Simulation summary

Bi2O5Zr (Cmc2_1) was studied in PBEsol, where its average volume per atom equals 16.2 A^3/atom.
Within r2SCAN+D3(BJ), BrFISc (R3m) is found to have an average volume per atom of 23.2 A^3/atom.
Within r²SCAN, Cs2FH2I3 (Fmm2) (remark: doubtful) is found to have a hole effective mass (harmonic mean over directions) of 0.860 m_0.
α-Ga2O3 (R-3c) ((10-10) plane strained biaxially by -2.4%) was studied in PBEsol (remark: without LO-TO splitting), where its highest Γ-point phonon frequency equals 710 cm^-1. Experiment gives Ga2O3 (corundum, R-3c) a highest zone-centre phonon of 686.7 cm⁻¹ (film, Raman scattering).
BaMgAl (I4/mmm) (+2% uniaxial strain along [110]) was studied in PET-OMAD-S (machine-learned potential) (remark: without LO-TO splitting), where its highest Γ-point phonon frequency equals 288 cm^-1.
Within LDA, CoGe2NiSi2 (R-3m) (remark: doubtful: it includes the strain energy of another functional's geometry) is found to have a heat of formation of -0.40 eV atom⁻¹.
Bi2ClH2I3 (P3m1) was studied in rVV10, where its hole effective mass (harmonic mean over directions) equals 0.220 m_0.
CdGaSbTe (R3m) was studied in SevenNet-0 (machine-learned potential), where its average volume per atom equals 33.4 A^3/atom.
Mg3Se2Te (Imm2) was studied in PBEsol (remark: without LO-TO splitting), where its highest Γ-point phonon frequency equals 290 cm^-1.
Within PBEsol, In3Sn (I4/mmm) (remark: without LO-TO splitting) is found to have a highest Γ-point phonon frequency of 113 cm^-1.
Hf2N6NbZr3 (P3m1) (in the Zr3Ti2NbN6 lattice) was studied in HSEsol, where its average DOS within approximately ±0.4 eV of the Fermi level equals 0.269 states/eV per atom.
CoHfNiSi3 (R3m) (under an applied pressure of 8 GPa) was studied in PBEsol, where its average DOS within approximately ±0.2 eV of the Fermi level equals 0.348 states/eV per atom.
Within r²SCAN, Sc6SbAs2Se3 (C2/m) is found to have a lowest optical phonon frequency at Γ (imaginary shown as negative) of 80.09 cm^-1.
Within r²SCAN, ordered In0.25Al0.75P0.5Sb0.5 (P-4m2) (in the InGa3P2Sb2 lattice) (remark: without LO-TO splitting) is found to have a highest Γ-point phonon frequency of 394 cm^-1.
Cu2LaPt (R3m) (in the LaNiCu2 lattice) was studied in PBEsol, where its calculated band-gap energy equals 0.00 eV.
Pt3SnSr2 (R-3m) was studied in HSE06, where its calculated band-gap energy equals 0.00 eV.